formula, space group, system, experiment, method, remark, result
AuIr3Ni, "P2/m, monoclinic", 1 + 1 superlattice, -, MS0, -, density of states N(E) averaged over approximately EF ± 0.4 eV 0.883 states/eV per atom; spin polarisation near the Fermi level -4.70 %; max. atomic spin moment ms 1.128 μB
ordered ZnSe0.5S0.5, "P-4m2, tetragonal", 1 + 1 superlattice, -, PBEsol+D3(BJ), -, volume per atom 20 A^3/atom
Cu6NiPt, "I4mm, tetragonal", 1 + 1 superlattice, -, PBEsol, -, calculated band-gap energy 0.0 eV
BCNi4, "P-3m1, trigonal", 2 + 2 superlattice, -, HSE06, doubtful: it includes the strain energy of another functional's geometry, formation energy from the elements 0.2 eV atom⁻¹
Cu4GaInMnZn, "P4/mmm, tetragonal", 1 + 1 superlattice, -, AM05, -, density of states N(E) averaged over approximately EF ± 0.4 eV 0.366 states/eV per atom; spin polarisation near the Fermi level -18.79 %; max. atomic spin moment ms 3.265 μB
C2Ge6PbSi, "Imm2, orthorhombic", 1 + 1 superlattice, -, rSCAN, doubtful: it includes the strain energy of another functional's geometry, formation energy from the elements 0.5 eV atom⁻¹
barium zincate, "R-3m, rhombohedral", -, BaZnO2 (P3121): volume = 16.84 Å³/atom (diffraction), SevenNet-l3i5 (machine-learned potential), -, volume per atom 23 A^3/atom
CaCu4Mg2Sr, "P4/mmm, tetragonal", 1 + 1 superlattice, -, r²SCAN, -, density of states N(E) averaged over approximately EF ± 0.4 eV 0.418 states/eV per atom
HInSnSr, "P3m1, trigonal", -, -, TASK, doubtful, effective mass of electrons 0.22 m_0
Fe2NiPt3, "P4/mmm, tetragonal", -, -, EAM (force field), -, stiffness matrix element C44 87.82 GPa; Poisson's ratio (Voigt–Reuss–Hill average) 0.379; polycrystalline longitudinal sound velocity 4.183 km/s; polycrystalline shear wave velocity 1.845 km/s; elastic-constant Debye temperature TD 265.4 K
GaNi2SiSr, "P4/nmm, tetragonal", -, -, r²SCAN, -, calculated band-gap energy 0.0 eV
AlGaGeLaZn, "P4mm, tetragonal", 1 + 1 superlattice, -, MS1, doubtful: it includes the strain energy of another functional's geometry, formation energy from the elements -0.5 eV atom⁻¹
InRu2W, "Fm-3m, cubic", -, -, HSE06, -, density of states N(E) averaged over approximately EF ± 0.4 eV 1.037 states/eV per atom
GaNb6Pt, "Pm-3, cubic", -, -, PBEsol, -, formation energy from the elements -0.3 eV atom⁻¹
GaGeSc2Ti2, "P4/nmm, tetragonal", 2 + 2 superlattice, -, r²SCAN, -, calculated band-gap energy 0.0 eV
NiO4Pt, "P-3m1, trigonal", 1 + 1 superlattice, -, r2SCAN+rVV10, -, effective mass of electrons 1.13 m_0